[GW (G₀W₀@r2SCAN)] AlB4N5 [I-4], neutral O interstitial, 30-atom cell: calculated largest energy gap near the Fermi level = 5.649 eV, calculated E_LUMO − E_HOMO = 5.649 eV
[DFT (LDA)] In8SeS7 [Pm]: calculated largest energy gap near the Fermi level = 1.113 eV, calculated E_LUMO − E_HOMO = 1.113 eV
[M08-HX] TiSnSe4 [P2/c]: calculated largest energy gap near the Fermi level = 2.889 eV, calculated E_LUMO − E_HOMO = 2.889 eV
[Hartree-Fock] lanthanum vanadate [I41/a], Cl-on-O substitution, 3.12% Cl (remark: doubtful: the cell isn't fully relaxed): calculated largest energy gap near the Fermi level = 13.54 eV, calculated E_LUMO − E_HOMO = 13.54 eV; vs measured: undoped LaVO4 (monoclinic monazite, P21/c): band gap = 3.5 eV (powder)
[MS0] ferroelectric LN: calculated largest energy gap near the Fermi level = 3.967 eV, calculated E_LUMO − E_HOMO = 3.967 eV; vs measured: optical gap = 3.91 eV (UV absorption edge at an absorption coefficient of 20 cm-1)
[TASK] Al5PSb4 [I-4], neutral Sb-on-P antisite, 40-atom cell: calculated largest energy gap near the Fermi level = 1.936 eV, calculated E_LUMO − E_HOMO = 1.936 eV
[DFT-PBEsol] InGaAl3As5 [Cm], neutral As vacancy defect (site 4 of 5), 30-atom cell: calculated largest energy gap near the Fermi level = 0.397 eV, calculated E_LUMO − E_HOMO = 0.000 eV
[B1WC] Sc2InAl3N6 [P-3m1]: calculated largest energy gap near the Fermi level = 2.320 eV, calculated E_LUMO − E_HOMO = 2.320 eV
[hybrid DFT (HSE06)] MgY2GeO6 [R-3], neutral Ge vacancy defect, 40-atom cell: calculated largest energy gap near the Fermi level = 4.593 eV, calculated E_LUMO − E_HOMO = 0.583 eV, net spin magnetic moment per cell = 4 μ_B, largest atomic spin magnetic moment = 0.512 μ_B
[DD-r2SCANH] monoclinic magnesium tungsten oxide, Co-on-W substitution, 25% Co: calculated largest energy gap near the Fermi level = 3.815 eV, calculated E_LUMO − E_HOMO = 3.815 eV, net spin magnetic moment per cell = 3 μ_B, largest atomic spin magnetic moment = 1.091 μ_B; vs measured: undoped MgWO4 (wolframite, P2/c): band gap = 4.06 eV (direct, optical absorption)
[r2SCANh] thortveitite-type calcium pyroarsenate [C2/m], H-on-O substitution (site 1 of 3), 1 in 21 (remark: doubtful: the cell's symmetry or starting geometry may have kept it from a lower structure): calculated largest energy gap near the Fermi level = 1.936 eV, calculated E_LUMO − E_HOMO = 1.265 eV
[DFT-PBEsol] K5AuI4 [I4/mmm]: calculated largest energy gap near the Fermi level = 3.045 eV, calculated E_LUMO − E_HOMO = 3.045 eV